formula	symmetry	case	method	remark	result	experiment
tetragonal Ta₂W₂Ag	I4/mmm, #139	-	DFT-PBEsol	-	volume 16.8 Å³ per atom	-
tetragonal KIn₂ClBr₂	I4/mmm, #139	-	PET-MAD-S 1.6 (machine-learned potential)	-	volume 34.8 Å³ per atom	-
moganite (SiO₂)	C2/c, #15	biaxial ε_∥ = -1.5%, (100) plane	PET-OMat-S (machine-learned potential)	-	volume 13.3 Å³ per atom	unstrained SiO2 (C2/c): volume = 12.67 Å³/atom (298 K, diffraction)
monoclinic HgAl₂PbBr₄	C2/m, #12	-	HISS+SOC	-	density of states within about 0.2 eV of the Fermi level 0.159 states/eV per atom	-
Sc4AsP2Te	Cmmm	-	SG4	-	volume 20.0 Å³ per atom	-
chalcopyrite BeSiN2	I-42d	-	PET-MAD-S 1.6 (machine-learned potential)	-	volume 8.3 Å³ per atom	BeSiN2 (Pna21): volume = 8.36 Å³/atom (diffraction)
monoclinic Si	C2/m, #12	uniaxial strain ∥ [100]: +2%	DFT (r2SCAN)	without LO-TO splitting	highest zone-center phonon frequency 539 cm⁻¹	unstrained Si (Fd-3m): highest zone-centre phonon = 520.9 cm⁻¹ (Raman)
rhombohedral Ag₂ZrCl₆	R3̄, #148	-	HSE06+D3(BJ)	-	bulk modulus 23 GPa	-
cubic Ta₂WCo	Fm3̄m, #225	-	DFT (r2SCAN)	-	net magnetic moment 0.27 μB per atom	-
monoclinic HfMnAu₄	C2/m, #12	shear strain of +3% between the [010] and [100] directions	PET-OMat-S (machine-learned potential)	-	lowest optical phonon at the zone centre (negative if imaginary) 63.60 cm⁻¹	-
cubic TiV₃C₄	Pm3̄m, #221	-	DFT-PBEsol	-	longitudinal speed of sound in a polycrystal 10.31 km/s; transverse speed of sound in a polycrystal 6.249 km/s; elastic Debye temperature 988.4 K	-
hexagonal CsCdP	P6₃/mmc, #194	-	DFT-PBEsol	-	bulk modulus 32 GPa	-
trigonal ordered In₀.₂₅Al₀.₇₅N	P3m1, #156	biaxial ε_∥ = +1.6%, (0001) plane	DFT (r2SCAN)	-	volume 11.9 Å³ per atom	-
MoFe2InN	P4/mmm	-	SevenNet-l3i5 (machine-learned potential)	-	elastic constant C11 175.4 GPa; elastic constant C12 207.6 GPa; elastic constant C13 150.3 GPa; elastic constant C33 269.4 GPa; elastic constant C44 55.15 GPa	-
Na4HgSb2	R-3m	-	PET-OMAD-S+D3(BJ) (machine-learned potential)	without LO-TO splitting	highest zone-center phonon frequency 201 cm⁻¹	-
tetragonal ordered Cs₀.₅Rb₀.₅HCl₂	I422, #97	-	LAK	-	formation energy -1.51 eV per atom	-